Simulation summary

DFT (r2SCAN) run on spinel Y₂CdS₄, -1.5% biaxial strain in the (001) plane finished: theoretical density = 3.953 g/cm3, mean distance to the closest neighbouring atom = 2.605 Å, smallest first-neighbour distance of sulfur = 2.557 Å, maximum first-shell S–neighbour separation r_max = 2.740 Å, (001) out-of-plane strain = 1.825 % [observed: unstrained Y2CdS4 (spinel, Fd-3m): density 3.94 g/cm³ (X-ray density)]
BLYP run on TaW₃N₄ in Amm2, orthorhombic finished: mean atomic volume = 11 Å³/atom
DFT (LDA) run on TaRhTe₄, two-dimensional crystal finished: WF = 4.7 eV
DFT (LDA) run on rock-salt hafnium carbide in Fm3̄m, cubic finished: mean atomic volume = 12 Å³/atom
PBE+D3(BJ) run on trigonal tellurium in P3₁21, trigonal, +0.75% shear strain between [1-100] and [11-20] finished: E_strained − E_unstrained = 0.118 meV/atom, shear stress = 0.160 GPa
DFT-PBEsol run on BHfN2Cl in I-4m2 finished: low-frequency dielectric constant = 17
DFT (r2SCAN) run on K2AgF4 in Cmmm (remark: doubtful: it includes the strain energy of another functional's geometry) finished: formation enthalpy = -2.1 eV atom⁻¹
DFT-PBE run on ordered NaMnAs₀.₅Sb₀.₅ in P4mm, tetragonal finished: net magnetic moment μ = 0.0 μB per atom
DFT-PBEsol run on ordered Ta₀.₅Nb₀.₅P in Imm2, orthorhombic, -1% biaxial strain in the (010) plane finished: maximum first-shell P–neighbour separation r_max = 2.515 Å, (010) out-of-plane strain = 0.856 %
PET-OMAD-S (machine-learned potential) run on Hf₂ZrC₃ in Immm, orthorhombic finished: formation enthalpy = -1.0 eV atom⁻¹
LAK run on W₆CdSnSe₆ in P6̄, hexagonal finished: mean density of states in a window of roughly ±0.4 eV centred on EF = 0.293 states/eV per atom
r2SCAN+D3(BJ) run on demicheleite-(Cl) (bismuth sulfochloride), -1% biaxial strain in the (001) plane finished: mean atomic volume = 26 Å³/atom [observed: unstrained BiSCl (Pnma): volume 25.33 Å³/atom (diffraction)]
PET-OMat-S (machine-learned potential) run on Sr2Tl2NP in Pmmm, at 1 GPa finished: mean atomic volume = 28 Å³/atom
DFT-PBEsol run on Au3Ag2Sn in C2/m finished: mean density of states in a window of roughly ±0.2 eV centred on EF = 0.231 states/eV per atom
DFT (LDA) run on ScInTe₂H₂ in Pmm2, orthorhombic (remark: doubtful: the k-mesh, or the interpolation on it, may be too coarse) finished: mean density of states in a window of roughly ±0.2 eV centred on EF = 0.223 states/eV per atom
DFT-PBEsol run on Ga₂AlAs₃ in Imm2, orthorhombic (remark: doubtful) finished: theoretical density = 4.754 g/cm3
DFT-PBEsol run on CdMnS₂ in Cm, monoclinic, +2.4% uniaxial strain along [100] finished: net magnetic moment μ = 1.2 μB per atom
DFT-PBEsol run on TiW in Pm3̄m, cubic finished: mean density of states in a window of roughly ±0.2 eV centred on EF = 1.617 states/eV per atom, avg. Fermi velocity vF = 4.599 10⁵ m/s, total energy with respect to the R3 structure = 33.44 meV/atom
SevenNet-0 (machine-learned potential) run on ZrGe (zirconium monogermanide) in Fm3̄m, cubic finished: VRH shear modulus G = 29.54 GPa, Hill Young's modulus EH = 81.16 GPa, elastic tensor component C11 = 216.4 GPa, elastic tensor component C12 = 52.64 GPa, elastic tensor component C44 = 12.45 GPa, ν (Hill average) = 0.374
DFT (LDA) run on rock-salt scandium antimonide in Fm3̄m, cubic finished: mean density of states in a window of roughly ±0.2 eV centred on EF = 0.180 states/eV per atom, avg. Fermi velocity vF = 7.006 10⁵ m/s, VRH shear modulus G = 40.69 GPa, Hill Young's modulus EH = 103.8 GPa, elastic tensor component C11 = 184.1 GPa, elastic tensor component C12 = 23.55 GPa
SCAN run on ZnTaNbO₆ in P4₂nm, tetragonal finished: theoretical electronic band gap = 3.0 eV
r2SCANh run on ordered Mg₀.₂₅Hg₀.₇₅Te in Pm, monoclinic finished: theoretical lowest direct band-gap energy E_dir = 0.679 eV
DFT-PBE run on Ti₅CoSb₂ in I4/mcm, tetragonal finished: lattice parameter a = 10.48 Å, lattice constant c = 5.067 Å, theoretical density = 6.463 g/cm3, mean distance to the closest neighbouring atom = 2.603 Å, smallest first-neighbour distance of cobalt = 2.533 Å, maximum first-shell Co–neighbour separation r_max = 2.567 Å
DFT-PBEsol run on Pd₃In₅Al in P3m1, trigonal finished: formation enthalpy = -0.4 eV atom⁻¹